{"formula": "BiNbO4", "sg": "Cmmm", "xc": "DFT-PBE", "theoretical smallest valence-to-conduction band gap at the same k-point [eV]": 1.340, "observed": "BiNbO4 (P-1): band gap = 3.36 eV (powder, diffuse reflectance)"}
{"formula": "zinc-blende GaP", "sg": "F-43m", "case": "+2% uniaxial strain along [110], other dimensions held", "xc": "DFT-PBEsol", "theoretical smallest valence-to-conduction band gap at the same k-point [eV]": 1.543, "observed": "unstrained GaP (F-43m): smallest direct gap = 2.74 eV (gap at the Γ point)"}
{"formula": "ilmenite-type magnesium metagermanate", "sg": "R-3, rhombohedral", "xc": "PBE0@PBE", "theoretical smallest valence-to-conduction band gap at the same k-point [eV]": 6.568, "observed": "MgGeO3 (Pbca): optical gap = 5.68 eV (polycrystal, 295 K, diffuse reflectance)"}
{"formula": "Ba3HfTi2O9", "sg": "P4/mmm", "case": "+6.75% shear strain between [100] and [001]", "xc": "DFT-PBE", "theoretical smallest valence-to-conduction band gap at the same k-point [eV]": 1.725}
{"formula": "K2NaAlF6", "sg": "Fm-3m", "case": "-2% biaxial strain in the (111) plane", "xc": "HSE03", "theoretical smallest valence-to-conduction band gap at the same k-point [eV]": 9.263}
{"formula": "rhombohedral AlBN2", "sg": "R3m, rhombohedral", "case": "(0001) in-plane biaxial strain of +2%, no out-of-plane cell relaxation", "xc": "HSE06@PBE", "theoretical smallest valence-to-conduction band gap at the same k-point [eV]": 5.433}
{"formula": "monoclinic Pb7GeO8", "sg": "Cm, monoclinic", "case": "+2% (001) biaxial strain", "xc": "HSE06@PBE", "theoretical smallest valence-to-conduction band gap at the same k-point [eV]": 2.034}
{"formula": "monoclinic Hf5S6Se4", "sg": "Cm, monoclinic", "case": "-3% (001) biaxial strain", "xc": "PW91", "remark": "doubtful: the gap is so narrow that the bands may be crossed or inverted", "theoretical smallest valence-to-conduction band gap at the same k-point [eV]": 0.373}
{"formula": "Sc2SeTe2", "case": "2D form, uniaxial strain εyy = +1.2%, y in-plane and ⊥ shortest lattice vector", "xc": "DFT-HSE06", "theoretical smallest valence-to-conduction band gap at the same k-point [eV]": 1.919}
{"formula": "GeSSe", "case": "2D form, ε_biax = +1.5% in plane", "xc": "DFT-HSE06", "theoretical smallest valence-to-conduction band gap at the same k-point [eV]": 1.488}
{"formula": "trigonal Al4Te2SeS", "sg": "P3m1, trigonal", "xc": "GW (G0W0@PBE)", "theoretical smallest valence-to-conduction band gap at the same k-point [eV]": 2.076}
{"formula": "trigonal SiH", "sg": "P-3m1, trigonal", "xc": "DFT-r2SCAN", "theoretical smallest valence-to-conduction band gap at the same k-point [eV]": 2.322}